Computed values

Formula & Symmetry & System & Method & Remark & Result & expt. \\
\hline
C13H16Ru & P-1, No. 2 & at 2 GPa & r²SCAN+D3(BJ) & without LO-TO splitting & highest phonon wavenumber at q = 0 (without LO–TO splitting) 3227 1/cm & - \\
BaP2O4H4 & Ccce, No. 68 & - & MACE-MPA-0+D3(BJ) (machine-learned potential) & - & V/N 13.7 Å³/atom & volume = 13.64 Å³/atom (296 K, diffraction) \\
Mg2Pt4B (magnesium platinum boride) & Cmmm, No. 65 & ε_biax = -2% in the (001) plane & r²SCAN+SOC & - & density of states N(E) averaged over approximately E_F ± 0.2 eV 0.283 states/eV per atom & - \\
V5W2 intermetallic & R-3m, No. 166 & - & GGA-PBEsol & - & elastic stiffness constant C33 304.1 GPa; elastic stiffness constant C44 65.63 GPa; ν_H 0.385; polycrystalline longitudinal sound velocity 5.330 km s⁻¹; speed of sound (shear waves, polycrystal) 2.305 km s⁻¹; θ_D^el 324.0 K & - \\
ZrFe2Pd9 & P4/mmm & - & PBEsol+SOC & - & magnetization M 0.71 Bohr magnetons per atom & - \\
Mo2RhAg5 intermetallic & Amm2, No. 38 & - & PET-OMat-S (machine-learned potential) & - & formation enthalpy 0.54 eV/atom & - \\
Cu2ZnGeTe4 & Fmm2 & - & r²SCAN & - & energy relative to the I-4 ordering 2.960 meV atom⁻¹ & - \\
SrLuFe2O5 (strontium lutetium iron oxide) & P4/mmm, No. 123 & - & WC & - & density of states N(E) averaged over approximately E_F ± 0.2 eV 0.437 states/eV per atom; electron spin polarization in an energy window around E_F -40.35 %; maximum local spin moment 3.045 μB & - \\
RbVN2 (rubidium vanadium nitride) & Fd-3m, No. 227 & - & GGA-PBEsol & - & bulk modulus K 111 GPa & - \\
α-yttrium fluorosulfide & - & - & MS-B86bl & - & V/N 16.6 Å³/atom & YSF (P63/mmc): volume = 19.75 Å³/atom (diffraction) \\
AlB2-type chromium diboride & - & - & r²SCAN & - & V/N 7.9 Å³/atom & volume = 7.82 Å³/atom (diffraction) \\
La4Ta2O11 (lanthanum tantalum oxide) & P-1, No. 2 & - & r²SCAN & - & density 7.354 g/cc; average distance from each atom to its closest neighbor 2.105 Å; lattice parameter a 6.548 Å; cell length b 7.836 Å; cell length c 10.15 Å; mean first-shell distance ⟨R⟩ for the La site 2.415 Å & - \\